We ran DFT-r2SCAN on WFe3Ni12 (space group P4/mmm, No. 123) and found that its net spin moment is 0.0 μB/atom.
When Ba2RhOF6 (space group Cc) is calculated with DFT-r2SCAN, the electron DOS mass m_de is 8.2 m_0, the N_c at 300 K is 5.9e+20 cm^-3, the energy separation to the next conduction band of the same spin is 1.54 eV, the effective mass of holes is 1.0 m_0, the m_h* (DOS) is 8.5 m_0 and the effective density of states in the valence band at 300 K is 6.2e+20 cm^-3.
We ran DFT-r2SCAN on FePt6Au (space group P4/mmm, No. 123) and found that its unscreened free-carrier plasma energy ħω_p is 5.88 eV, its lowest bare plasma energy over all polarisations is 5.48 eV, its −Re(ε)/Im(ε) at a wavelength of 633 nm is 0.66, its solar absorptance at zero transmittance is 26 %, its visible light transmittance of a 10 nm film is 16 % and its spectral width of the indefinite-permittivity range is 0.00 eV.
We ran DFT-r2SCAN on Sc6Co16Si7 (space group Fm-3m) and found that its Sc 3d partial density of states at the Fermi level per eV per Sc atom is 0.56, its Co 3d partial density of states at the Fermi level per eV per Co atom is 0.71 and its Si 3p partial density of states at the Fermi level per eV per Si atom is 0.29.
We ran DFT-r2SCAN on KCaBiF6 (space group P-6, No. 174) and found that its mean atoms-in-molecules (AIM) basin volume for K is 17.2 Å3, its mean atoms-in-molecules (AIM) basin volume for Ca is 11.6 Å3, its mean atoms-in-molecules (AIM) basin volume for Bi is 15.2 Å3 and its mean atoms-in-molecules (AIM) basin volume for F is 13.4 Å3.
We ran DFT-r2SCAN on Sr3RhSn2 (space group Pnma) and found that its maximum ρλ over the transport axes is 207 ×10⁻¹⁶ Ω m².
When La2Pt3P (space group Fmmm, No. 69) is calculated with DFT-r2SCAN, the maximum ρλ over the transport axes is 47.7 ×10⁻¹⁶ Ω m².
When Sr3GeO5 (space group I4/mcm, No. 140) is calculated with DFT-r2SCAN, the ab-plane effective electron mass is 0.44 m_0 and the m_e*[001] is 0.39 m_0.
When FrAgHfTe3 (space group P21/m, No. 11) is calculated with r²SCAN+rVV10, the nearest-neighbour bond length d(Ag–Te) is 2.79 angstrom, the nearest-neighbour bond length d(Hf–Te) is 2.81 angstrom and the nearest-neighbour bond length d(Fr–Te) is 3.81 angstrom.
When Na2NiCoF8 (space group Cmmm, No. 65) is calculated with r²SCAN+U shifted to the HSE06 gap, the n(0) is 1.55, the electronic dielectric constant is 2.41, the refractive index at a wavelength of 589 nm is 1.58, the static electronic birefringence is 0.175, the Δn(589 nm) is 0.195 and the reciprocal dispersive power is 24.
We ran DFT-r2SCAN on HfNiZn (space group P-62m) and found that its mean atomic volume is 15 A^3/atom.
When SrAuAl4 (space group Cmcm, No. 63) is calculated with DFT-r2SCAN, the color coordinate L* is 82, the CIELAB a* is 2, the yellowness (b*) is -1 and the C*_ab is 2.
We ran r²SCAN+rVV10 on C6H15BaO13P3 (space group P-1, No. 2) and found that its mean atomic volume is 10 A^3/atom. When C6H15BaO13P3 (P-1) is measured, the volume is 10.31 Å³/atom (293 K, diffraction).
When BaCaMgIn (space group F-43m, No. 216) is calculated with DFT-r2SCAN, the B_0 is 26 GPa.
When KTlHfTe3 (space group P21/m, No. 11) is calculated with r²SCAN+rVV10, the electric field gradient V_zz at K is 0.93 ×10²¹ V/m², the asymmetry parameter of the electric field gradient at K is 0.54, the K quadrupolar coupling constant C_Q (absolute value) is 1.36 MHz, the highest K NQR frequency is 0.710 MHz, the electric field gradient V_zz at Tl is -6.96 ×10²¹ V/m² and the asymmetry parameter of the electric field gradient at Tl is 0.50.
When CaAl2Si2-type BaMg2As2 (space group P-3m1, No. 164) is calculated with DFT-HSE06, the calculated direct gap E_g^dir is 2.21 eV and the calculated band gap including spin-orbit coupling is 1.58 eV.
We ran r²SCAN+rVV10 on CaBi2O(BO3)2 (space group Pnma, No. 62) and found that its in-plane m_e* is 0.43 m_0, its electron DOS mass m_de is 0.72 m_0, its N_c at 300 K is 1.5e+19 cm^-3, its energy separation between the two lowest conduction bands is 0.15 eV, its effective mass of holes is 0.89 m_0 and its hole eff. mass (in-plane) is 0.81 m_0.
We ran DFT-r2SCAN on Ni2Pd13 (space group P-1, No. 2) and found that its nearest-neighbour bond length d(Ni–Pd) is 2.64 angstrom and its shortest Pd–Pd distance is 2.68 angstrom.
We ran DFT-r2SCAN on ScHf2TiN4 (space group P2/m) and found that its calculated band gap including spin-orbit coupling is 0.00 eV.
We ran r²SCAN+rVV10 on Fr2RbTlBr6 (space group Fm-3m, No. 225) and found that its highest Br NQR frequency is 96.6 MHz.
We ran DFT-r2SCAN on V2W5 (space group C2/m, No. 12) and found that its heat of formation is -0.1 eV per atom.
We ran DFT-r2SCAN on Ti2Fe3Si4 (space group Cmce, No. 64) and found that its J_s is 0.40 T and its spin polarization at the Fermi level is -18 %.
When ordered Zr2In0.5Al0.5 (space group C2/m, No. 12) is calculated with DFT-r2SCAN, the mean atoms-in-molecules (AIM) basin volume for Zr is 20.1 Å3, the mean atoms-in-molecules (AIM) basin volume for In is 26.3 Å3 and the mean atoms-in-molecules (AIM) basin volume for Al is 22.9 Å3.
When La3Pt8Ge3 (space group C2/m) is calculated with DFT-r2SCAN, the real part of the dielectric function at 633 nm is -0.21 and the imaginary part of the dielectric function at 633 nm is 18.
When YIrIn4 (space group Pmma, No. 51) is calculated with DFT-r2SCAN, the electron occupation of the 4d subshell per yttrium atom is 2.0, the occupied Y 4d band center relative to the Fermi level is -2.78 eV, the electron occupation of the 5d subshell per iridium atom is 8.1, the occupied Ir 5d band center relative to the Fermi level is -3.31 eV, the electron occupation of the 5s subshell per indium atom is 1.0 and the occupied In 5s band center relative to the Fermi level is -6.58 eV.
When ZnCo2F6 (space group P-31m) is calculated with DFT-HSE06, the size of the largest magnetic moment inside any cobalt atomic sphere is 2.66 μB.
When CaLa2Au6 (space group P6/mmm) is calculated with DFT-r2SCAN, the shortest Au–Au distance is 2.72 angstrom, the nearest-neighbour bond length d(Ca–Au) is 3.29 angstrom and the nearest-neighbour bond length d(La–Au) is 3.30 angstrom.
We ran DFT-r2SCAN on Y12Fe6Sb (space group Im-3, No. 204) and found that its mean atomic volume is 25 A^3/atom.
When PrH2 (space group Fm-3m) is calculated with DFT-r2SCAN, the Pr 5d partial density of states at the Fermi level per eV per Pr atom is 0.71 and the H 1s partial density of states at the Fermi level per eV per H atom is 0.005.
We ran r²SCAN+rVV10 on Al2SnSe4 (space group I4/m, No. 87) and found that its electron effective mass is 0.49 m_0.
We ran r²SCAN+U on CsPuVCl6 (space group P312) and found that its occupied V 3d band centre relative to the VBM is -0.78 eV, its electron occupation of the 3p subshell per chlorine atom is 5.5 and its occupied Cl 3p band centre relative to the VBM is -3.35 eV.
When Na3Ce2SmS6 (space group C2/m, No. 12) is calculated with DFT-r2SCAN, the effective mass of electrons along the ab-plane normal is 1.3 m_0, the electron effective mass along b is 1.8 m_0 and the electron effective mass along [100] is 1.8 m_0.